Computed values

HfGeO4 (Cmmm) | TPSS | average volume per atom 11.2 Å³/atom [lab value: HfGeO4 (I41/a): volume 10.34 Å³/atom (diffraction)]
PdZrTe₂S₂ (P2/m, monoclinic) | r²SCAN | average volume per atom 24.2 Å³/atom
Hf₂ZrSiO₈ (Pm, monoclinic) | r²SCAN | average volume per atom 11.4 Å³/atom
NbLiO₃ (P4/mbm, tetragonal) | PET-OMAD-S (machine-learned potential) | average volume per atom 11.2 Å³/atom [lab value: NbLiO3 (R3c): volume 10.62 Å³/atom (293 K, diffraction)]
NbNaO₃ (R3m, rhombohedral) | SevenNet-l3i5 (machine-learned potential) | average volume per atom 13.1 Å³/atom [lab value: NbNaO3 (Pbcm): volume 11.89 Å³/atom (diffraction)]
rock-salt MgS (Fm3̄m, cubic), ε_biax = +3% in the (001) plane | BLYP+D3 | average volume per atom 19.1 Å³/atom [lab value: unstrained MgS (Fm-3m): volume 17.61 Å³/atom (diffraction)]
Ni | MACE-MPA-0 (machine-learned potential) | average volume per atom 10.9 Å³/atom [lab value: volume 10.94 Å³/atom (293 K, diffraction)]
GeSi₂ (P3̄m1, trigonal), ε_biax = +2% in the (0001) plane | GGA-PBE | average volume per atom 22.3 Å³/atom
ordered Hf₀.₂₅Ti₀.₇₅N (P6̄m2, hexagonal) | GGA-PBEsol | average volume per atom 9.8 Å³/atom
ordered Ta₀.₂Nb₀.₈P (P6̄m2, hexagonal) | GGA-PBEsol | average volume per atom 15.6 Å³/atom
BiAgNa₂Sb₂ (P4̄m2, tetragonal) | PET-MAD-S 1.6 (machine-learned potential) (remark: doubtful: it relaxed to a cell whose proportions differ from the given one's by over 8%) | average volume per atom 29.6 Å³/atom
WHfO₅ (Pmn2₁, orthorhombic), uniaxially strained by -1% along [100] | RPBE | average volume per atom 14.8 Å³/atom
Cd₄YSbO₄ (P4/mmm, tetragonal), under 5 GPa pressure | GGA-PBE | average volume per atom 17.4 Å³/atom
GaNi₂Ti₂P (R3m, rhombohedral) | PET-OMat-S+D3(BJ) (machine-learned potential) | average volume per atom 14.0 Å³/atom
SnZr₂Sr₃O₉ (P4/mmm, tetragonal) | TPSS | average volume per atom 14.2 Å³/atom
CaSrSi (Pnma, orthorhombic) | PET-OMAD-S (machine-learned potential) | average volume per atom 29.2 Å³/atom [lab value: volume 30.63 Å³/atom (diffraction)]
double perovskite Cs2AgInF6 (Fm-3m) | r²SCAN | average volume per atom 18.6 Å³/atom
MoWS₂Se₂ (P6̄m2, hexagonal), ε_biax = -3% in the (0001) plane | PET-OMAD-S+D3(BJ) (machine-learned potential) | average volume per atom 16.7 Å³/atom
Sn₃Pb₂BaO₉ (P4/mmm, tetragonal), ε_biax = +2% in the (001) plane | GGA-PBE | average volume per atom 14.7 Å³/atom
CuNi (R3̄m, rhombohedral) | EAM (force field) | average volume per atom 11.4 Å³/atom
AgAuB4C4 (P2/m) | PET-MAD-S 1.6 (machine-learned potential) | average volume per atom 11.5 Å³/atom
Al₃MgB₈ (Pmmm, orthorhombic) | PET-MAD-S 1.6 (machine-learned potential) | average volume per atom 8.6 Å³/atom
cubic LaAlO3 (Pm-3m), +3% uniaxial strain along [001] | WC | average volume per atom 11.0 Å³/atom [lab value: unstrained LaAlO3 (Pm-3m): volume 11.11 Å³/atom (diffraction)]
YScIn2N4 (Pm) | PET-OMAD-S (machine-learned potential) | average volume per atom 12.6 Å³/atom
VInO₄ (I4₁/a, tetragonal), uniaxially strained by -1.5% along [110] | MACE-MPA-0 (machine-learned potential) | average volume per atom 11.4 Å³/atom [lab value: unstrained VInO4 (Cmcm): volume 13.53 Å³/atom (diffraction)]
SnZrTe₄ (P4̄m2, tetragonal) | GGA-PBE | average volume per atom 32.2 Å³/atom
GaAuTe₂ (C2/m, monoclinic) | GGA-PBE | average volume per atom 25.0 Å³/atom
ordered Hf₀.₂₅Ti₀.₇₅O₂ (Pmmm, orthorhombic) | r²SCAN | average volume per atom 11.0 Å³/atom
Al₇NiPt₂Ru₄ (P4mm, tetragonal), under 6 GPa pressure | r²SCAN | average volume per atom 13.0 Å³/atom
MnAu (Pm3̄m, cubic) | MACE-MPA-0 (machine-learned potential) | average volume per atom 16.6 Å³/atom
Al₈CoY₂ (P4/mmm, tetragonal), under 5 GPa pressure | CHGNet 0.3.0 (machine-learned potential) | average volume per atom 17.2 Å³/atom
FeB₂ (Pnma, orthorhombic) | GGA-PBEsol | average volume per atom 7.0 Å³/atom [lab value: FeB2 (P6/mmm): volume 8.12 Å³/atom (diffraction)]